formula & space group & case & functional & remark & result & experiment \\
\hline
La$_6$Al$_{11}$NbO$_{28}$ & C2 & - & r²SCAN & - & magnetization M 0.00 μ_B/atom & - \\
K2PbO3 & Cmc21 & gap: own, wavelength: 589, thickness: 500 & r2SCAN with independent particles and r2SCANh's gap & - & variation of the optical absorption onset with polarisation 0.27 eV; optical absorption coefficient α at 589 nm 0.00 per μm; maximum theoretical power conversion efficiency (PCE) of a solar absorber layer 500 nm thick 7.8 %; high-frequency dielectric constant ε$_∞$ in the independent-particle approximation 3.54 & - \\
rubidium trisulfide & Cmc2$_1$ & - & r2SCAN+rVV10 & - & volume 29.5 Å³/atom & volume = 30.28 Å³/atom (diffraction) \\
Mn$_2$SiB$_2$ & Cmmm & - & r²SCAN & - & magnetization M 0.00 μ_B/atom & - \\
Re$_7$B$_3$ & P6$_3$mc & - & Ziman's formula (on r2SCAN's electron-phonon coupling, with PBEsol's spin-orbit correction) & - & d ln ρ$_e$-ph/dT at T = 300 K (r2SCAN, SOC-corrected where applicable) 0.368 % per K & - \\
AgSbTe & C2/m & - & r²SCAN & - & rigidity modulus 13 GPa; tensile modulus 33 GPa & - \\
Mg2Zr3O8 & P63mc & - & r2SCANh & - & calculated minimum direct energy gap 5.61 eV; calculated band gap including spin-orbit coupling 5.55 eV; mass per unit volume 4.61 g/cm3; decomposition energy ΔE$_d$ (compound minus competing phases) 145 meV per atom & - \\
HfZrN2 & R-3m & - & r²SCAN & - & mass per unit volume 10.45 g/cm3; decomposition energy ΔE$_d$ (compound minus competing phases) 49 meV per atom; cohesive energy E$_c$ 7.35 eV/atom; density of states at the Fermi level 0.31 per eV per atom & - \\
Mo$_3$Ni & Pm$\bar{3}$n & - & G0W0 from r2SCAN & - & G0W0 quasiparticle lifetime of electrons 2 eV above the Fermi level 8.7 fs; G0W0 electron inelastic scattering length at 2 eV 3.6 nm; G0W0 electron inelastic scattering length at 5 eV 0.9 nm; hot-hole lifetime at 2 eV (G0W0) 4.0 fs; inelastic scattering length of holes at 2 eV in the G0W0 approximation 0.7 nm & - \\
gamma-In2Se3 & P61 & (10-10) surface & r²SCAN & - & surface formation energy 0.37 J/m² & - \\
MgNbFe$_4$ & F$\bar{4}$3m & - & r²SCAN & - & ratio of the two largest principal plasma energies (smaller/larger) 1; solar absorption efficiency of a flat surface 40 %; daylight transmittance at a film thickness of 10 nm 19 %; plasmonic figure of merit −ε′/ε″ at 633 nm 0.00; spectral reflectance at 633 nm 56 %; reflectance contrast between polarisations at 633 nm 0 points & - \\
CuTaO$_3$ & C2/m & - & Boltzmann equation in r2SCAN & - & fraction of the phonon thermal conductivity carried by interband tunneling at 300 K (r2SCAN BTE) 9.92 %; max/min LTC anisotropy at 300 K (DFT-r2SCAN + BTE) 2.80; κ$_{lat}$ along the lowest-conductivity axis (T = 300 K, BTE, r²SCAN) 1.80 W m⁻¹ K⁻¹; average phonon linewidth-to-frequency ratio at 300 K from the Boltzmann transport equation with r2SCAN 3.07 %; κ$_l$,avg at T = 300 K (r²SCAN) 3.14 W m⁻¹ K⁻¹ & - \\
padmaite (BiPdSe) & - & - & HSE06, intrinsic part, bands filled at 300 K & - & intrinsic spin Hall conductivity calculated with HSE06 452 ħ/e S/cm; σ$_{SH}$ (HSE06, spin ∥ spin current) 17 ħ/e S/cm & - \\
La4Pd5Cu2 & P2/m & - & r²SCAN & - & mass per unit volume 8.27 g/cm3; decomposition energy ΔE$_d$ (compound minus competing phases) 20 meV per atom; cohesive energy E$_c$ 4.70 eV/atom; density of states at the Fermi level 0.50 per eV per atom & - \\
aluminum arsenide & - & - & full matrix elements in PBEsol, on HSE06's bands & - & electron mobility calculated with full electron–phonon matrix elements 500 cm²/(V s); hole mobility μ$_h$ (full matrix elements) 210 cm²/(V s) & - \\
Sc$_4$P$_3$S & Cmmm & - & r2SCAN+rVV10 & - & width of the hyperbolic energy window 0.00 eV; chroma 4; color coordinate L* 66; a* (+ red, − green) -2; colour coordinate b* -3; smallest principal value of ħω_p 4.11 eV & - \\
P4S3 & Pnma & (101) surface & r2SCAN+rVV10 & - & surface formation energy 0.13 J/m² & - \\
Nb$_6$MoRu & I4/mmm & - & r2SCAN+rVV10 & - & magnetization M 0.00 μ_B/atom & - \\
Al2Si4O10(O2) & P-1 & - & r2SCAN+rVV10 & - & volume 11.9 Å³/atom & - \\
Al$_2$VO$_5$ & Cmcm & - & Meep, on r2SCAN with the gap of HSE06 & - & wire-grid polarisation extinction ratio for 248 nm light 4.9 dB; WGP transmission T (λ = 248 nm) 83 % & - \\
Sc$_2$ZrN$_3$ & Immm & - & r²SCAN & - & electrical resistivity at 300 K 11.2 micro-ohm cm & - \\
Sr$_4$Cu$_2$O$_7$ & P2$_1$/c & gap: G0W0, wavelength: 633, pitch: 285, height: 316 & r2SCAN+rVV10 with the gap of G0W0 from r2SCAN, with independent particles & - & optical constant n of the film at a wavelength of 633 nm 3.29; film extinction coefficient at 633 nm 0.00 & - \\
Ca$_3$Au$_2$Bi$_2$ & Cmmm & - & r²SCAN & - & rigidity modulus 18 GPa; tensile modulus 49 GPa & - \\
AgMg$_2$InS$_4$(120) & Pmn2$_1$ & - & r2SCAN+rVV10 & - & surface formation energy 0.64 J/m² & - \\
BaPd$_2$Sn & Pmmn & - & r2SCAN, for the best-conducting or the mean polarisation & above a zero of ε1 at 3.18 eV that is too damped to count & lowest plasmon excitation energy (polarization-averaged or polarized along the best-conducting direction) 9.35 eV & - \\
TeSeBr & P$\bar{1}$ & - & r2SCAN+rVV10 & without scattering by electrons & a-axis lattice thermal conductivity at 300 K (r2SCAN, phonon BTE) 2.26 W m⁻¹ K⁻¹; lattice thermal conductivity along the b axis at 300 K (BTE, r2SCAN) 0.48 W m⁻¹ K⁻¹; κ$_L$ along c at 300 K (r2SCAN-BTE) 0.45 W m⁻¹ K⁻¹; r2SCAN-BTE orientationally averaged lattice thermal conductivity at 300 K in the isotopically pure limit 0.99 W m⁻¹ K⁻¹; r2SCAN Boltzmann-transport lattice thermal conductivity κ$_l$ along the best-conducting direction at 300 K 2.26 W m⁻¹ K⁻¹ & - \\
LaMgCu2 & P63/mmc & compare: mixture & RPBE against the same mixture relaxed again & - & ΔE$_{RPBE}$ vs. competing-phase mixture 11 meV per atom & - \\
alpha-magnesium pyrovanadate & - & - & r²SCAN & - & lattice thermal conductivity along the most conductive direction at 300 K (r2SCAN) 7.38 W m⁻¹ K⁻¹ & - \\
ordered Ge$_{0.75}$Si$_{0.25}$Te & R3m & - & r2SCAN+rVV10 & - & bulk modulus 37 GPa & - \\
barium zincate & P3$_1$21 & - & PBE0 & - & calculated minimum direct energy gap 4.71 eV; calculated band gap including spin-orbit coupling 4.68 eV; mass per unit volume 5.79 g/cm3; decomposition energy ΔE$_d$ (compound minus competing phases) -16 meV per atom & - \\
Ti$_4$CO$_5$ & C2/m & wavelength: 633, thickness: 10 & PBEsol, for the best-conducting or the mean polarisation & above a zero of ε1 at 1.43 eV that is too damped to count & lowest plasmon excitation energy (polarization-averaged or polarized along the best-conducting direction) 12.01 eV & - \\
ZnGeAsP & I2$_1$2$_1$2$_1$ & - & ensemble Monte Carlo (on r2SCAN's valleys corrected by HSE06) & - & electron velocity roll-off from the peak field E$_p$ to 2E_p 4 %; peak drift velocity v$_p$ of electrons 0.784 10⁷ cm/s; field strength at which the electron drift velocity rises to 90% of its maximum 14 kV/cm; Monte Carlo electron mobility along the field 1300 cm²/(V s); mean electron energy ⟨E⟩ (F = 100 kV/cm) 0.232 eV; average electron velocity over the first 50 nm at 100 kV/cm 0.89 10⁷ cm/s & - \\